Formula, Symmetry, Case, Functional, Result, lab value
tetragonal La2CsBr4Cl, I4/mcm, -, HSE06+D3, decomposition energy ΔEd (compound minus competing phases) 48 meV/atom, -
tetragonal Fe3ZnO4, P42/mmc, -, r2SCAN+U, calculated Eg^dir 1.56 eV, -
orthorhombic CuLaK2Sb2, Ibam, -, "a learned potential, which relaxed it where DFT didn't", relaxed volume (MLIP only) 34.02 Å3/atom; formation energy after relaxation with a machine-learned potential only -0.532 eV/atom; MLIP hull distance at the MLIP-optimized geometry 223 meV/atom, -
orthorhombic HgSiN2, Pna21, -, r2SCAN, enthalpy of formation -0.3 eV/atom, -
rhombohedral AlGaRh4Co2, R-3m, "double counting: fixed, kelvin: 600", PBEsol+DMFT at 600 K with a fixed double counting, "smaller of the magnetic-ion shares of the valence and conduction band edge states in DMFT, taken as 0 when no gap exists or a wide band sets it 0.0 %; average long-lived magnetic moment of the Co atoms from DMFT 1.9 μB", -
Li2CoSiO4, Pmn21, -, r2SCAN, largest atom-resolved magnetic moment 2.45 μB; net magnetization 0.00 T; min(E_non-FM) − EFM -9 meV per magnetic atom, -
tetragonal NiCsF4, I41/a, -, r2SCAN+U, net spin moment 0.5 μ_B/atom, -
monoclinic Sn3O4, P21/c, -, r2SCAN, electronic contribution to the dielectric constant from r2SCAN 5.62, -
tetragonal MoZrF6, I4/mmm, -, r2SCAN, largest atom-resolved magnetic moment 2.24 μB; net magnetization 0.00 T, -
tetragonal RuGdSiH, P4/nmm, -, r2SCAN, B0 99 GPa, -
rhombohedral MnCl3, R-3c, -, r2SCAN+U, largest atom-resolved magnetic moment 3.98 μB; net magnetization 0.52 T; absolute DOS spin polarization at EF 100 %; min(E_non-FM) − EFM 46 meV per magnetic atom, -
rhombohedral TcTiMn2O6, R3, -, HSE06, HSE06 band gap 3.00 eV, -
AgBiI4, P2/m, -, HSE06, calculated Eg^dir 2.10 eV; mass per unit volume 5.34 g/cm^3; decomposition energy ΔEd (compound minus competing phases) 35 meV/atom, "AgBiI4 (alloy, Fd-3m): smallest direct gap 1.8 eV (film, UV-vis absorption)"
tetragonal Ga2IrCoY, P4/nmm, spin polarisation off, PBE, enthalpy of formation -0.5 eV/atom, -
YTeI, Pmmn, -, HSE06, calculated Eg^dir 2.13 eV; calculated band gap with SOC 1.86 eV, -
rhombohedral MgMnC2O6, R-3, -, r2SCAN+U, mass per unit volume 3.38 g/cm^3; decomposition energy ΔEd (compound minus competing phases) -1 meV/atom, -